In$_2$NP in Pmn2$_1$, #31, (100) surface, thickness t = 3.8 Å by DFT (PBEsol) -> ionisation energy 5.47 eV
YVS$_6$ in Pm, #6 by rev-vdW-DF2 -> cell volume per atom 19.9 Å^3/atom
zinc-blende BeS in F-43m by MACE-MPA-0 (machine-learned potential) -> cell volume per atom 14.4 Å^3/atom
CoNiSi$_4$ in C2/m, #12, (001) surface, thickness t = 19.3 Å by DFT (PBEsol) -> average nearest-neighbour interatomic distance 2.287 Å, film thickness (nucleus to nucleus) 18.35 Å, shortest nearest-neighbor distance 2.246 Å
Ba$_2$CaWO$_6$ in I4/m, #87, point defect V$_{\mathrm{O}}$[0] (6-fold site), 30-atom simulation cell by DFT (PBEsol) -> largest displacement magnitude among host-lattice atoms 0.111 Å
Hf4SnGeSi2O16 in P-4m2 by SevenNet-l3i5 (machine-learned potential) -> S-wave velocity of the polycrystalline material 3.216 km s⁻¹, elastic Debye temperature θ$_D$ 471.9 K
ordered InTe$_{0.25}$Se$_{0.25}$S$_{0.5}$, point defect Te$_{\mathrm{S}}$[0] (site 1 of 2) in a sheet, 32-atom simulation cell by HSE06@PBE (remark: doubtful) -> ionisation energy 6.28 eV
MgZnO2 in P3m1, Fe substituting for Zn (site 1 of 2), 1 in 8 by DFT (PBEsol) -> lattice parameter a 3.266 Å, lattice parameter c 10.31 Å, average distance from the impurity site to the 4 nearest atoms 1.970 Å, volume change per atom 0.318 %
ZnSiO$_3$ in R3c, #161 by DFT (PBEsol) -> cell volume per atom 8.4 Å^3/atom; vs measured: ZnSiO3 (C2/c): volume = 11.05 Å³/atom (diffraction)
LuAuGe in P6$_3$mc, #186 by DFT-LDA -> E$_f$ -0.84 eV per atom
S in P3$_1$21, #152 by GW (G₀W₀@PBE) -> theoretical band gap 3.07 eV; vs measured: S (orthorhombic, Fddd): band gap = 2.6 eV
TiTa2NbC4 in R3m by DFT (PBE) -> lattice parameter a 3.146 Å, lattice parameter c 30.76 Å
ZnSiAsBi in R3m, #160, point defect Sn$_{\mathrm{As}}$, on 1 of 7 sublattice sites by DFT (PBEsol) -> ΔE$_{sub}$ 1.30 eV
simple cubic Ge in Pm$\bar{3}$m, #221, point defect Ge$_{\mathrm{i}}$[0], 32-atom supercell, elemental reference states by GFN1-xTB (tight binding) -> formation energy 1.05 eV
TiNiSi in F-43m by DFT (PBE) -> theoretical band gap 0.80 eV
ZrTiN2 in R-3m by r2SCAN meta-GGA -> electronic density of states near the Fermi level (within about 0.4 eV) 0.401 states/eV per atom
Al$_4$P$_3$N in P$\bar{4}$3m, #215, point defect Ge$_{\mathrm{P}}$, on 1 of 12 sublattice sites by DFT-LDA (remark: doubtful: it includes the strain energy of another functional's geometry) -> ΔE$_{sub}$ 2.12 eV
3C-SiC in F-43m, (110) surface, 12.4 Å film, hydrogen-capped by HSE06@PBE -> electron affinity χ 2.91 eV
TiAlGa$_2$O$_6$ in R3, #146 by DFT (PBEsol) (remark: doubtful) -> electronic density of states near the Fermi level (within about 0.4 eV) 0.327 states/eV per atom, spin polarization near the Fermi level 93.73 %
WHfS$_2$Te$_2$ in P$\bar{6}$m2, #187 by rev-vdW-DF2 -> lattice parameter a 3.522 Å, lattice parameter c 13.07 Å
Ru, (111)-oriented film, around 11 angstroms thick, outermost ruthenium swapped out for rhodium by DFT (PBEsol) -> WF 5.05 eV
CsCl-type CaHg in Pm-3m by DFT (PBE) -> electronic density of states near the Fermi level (within about 0.4 eV) 0.586 states/eV per atom
InGaAlAs$_3$ in P3m1, #156, (11$\bar{2}$0) surface, thickness t = 8.3 Å by DFT (PBE) -> electron affinity χ 3.93 eV
HfRu, (110)-oriented film, with a thickness of about 9 Å by DFT (PBE) -> electronic density of states near the Fermi level (within about 0.2 eV) 0.607 states/eV per atom